Compound	Symmetry	System	Method	Theoretical min. direct gap [eV]	experiment
monoclinic HfZrSn2S8	No. 6	under biaxial strain of +2% in the (001) plane, other dimensions fixed	PBE+D3(BJ)	1.139	-
MgCd2ZnS4	Pm	+1.2% biaxial strain in the (001) plane	HSE06@PBE	2.655	-
orthorhombic ordered Ge0.5Sn0.5O2	No. 31	-	PBEsol	0.972	-
monoclinic Sc2Ti2O7	No. 12	-	HSE06	5.456	-
SnS2	Fd-3m	-1.6% uniaxial strain along [111]	PBE0@PBE	2.737	unstrained SnS2 (CdI2 type, P-3m1): smallest direct gap 2.88 eV (single crystal, forbidden direct transitions, optical absorption)
Ga3AlO6	Cm	+4.5% shear strain between [100] and [010]	HSE06@PBE	4.169	Al0.5Ga1.5O3 (alloy, monoclinic beta, C2/m): band gap 5.15 eV (film, XPS energy loss onset)
cubic strontium titanium trioxide	-	biaxial ε∥ = +1%, (111) plane	RPBE	2.072	unstrained SrTiO3 (Pm-3m): smallest direct gap 3.85 eV (spectroscopic ellipsometry at room temperature)
trigonal lutetium oxysulphide	No. 164	-	PBE0@PBE	5.008	band gap 4.48 eV (powder, diffuse reflectance)